DFT results

compound & space group & system & functional & remark & result & experiment \\
\hline
rhombohedral Al$_2$BiO$_6$Sc & R3 & neutral vacancy on the Bi sublattice, 40-atom supercell & HSEsol & - & calculated widest band gap in the vicinity of the Fermi level 3.588 eV; calculated ε(lowest unoccupied) − ε(highest occupied) 0.671 eV; net μ$_{spin}$ per cell 2.998 μB; maximum site-projected spin moment 0.222 μB & - \\
β-quartz germanium oxide & P6$_2$22 & - & MACE-MPA-0 (machine-learned potential) & - & V/N 16.8 Å³/atom & GeO2 (P42/mnm): volume 9.20 Å³/atom (diffraction) \\
rhombohedral lithium bismuthate & R-3c & - & PBEsol+D3 & - & V/N 12.2 Å³/atom & - \\
TiNbGe2 & Cmmm & (010) surface, 4.7 Å film & DFT (PBEsol) & - & DOS within ~0.2 eV of E$_F$ 0.683 states/eV per atom & - \\
zinc blende ZnS & - & Br substitutional on S, site fraction 1/16 & DFT-LDA & doubtful & ΔE$_{sub}$ 2.18 eV & - \\
L12 Pt$_3$V & - & - & CHGNet 0.3.0 (machine-learned potential) & - & V/N 15.0 Å³/atom & volume 14.59 Å³/atom (diffraction) \\
trigonal Al$_2$CNZr$_4$ & P-3m1 & P substitutional on C, site fraction 1/4 & DFT (PBEsol) & - & lattice parameter along the a axis 3.297 Å; c 14.35 Å; average distance from the dopant site to its 6 nearest neighbors 2.427 Å; change in average atomic volume 2.028 % & - \\
tetragonal perovskite barium titanium oxide & - & - & WC & - & V/N 12.7 Å³/atom & volume 12.85 Å³/atom (diffraction) \\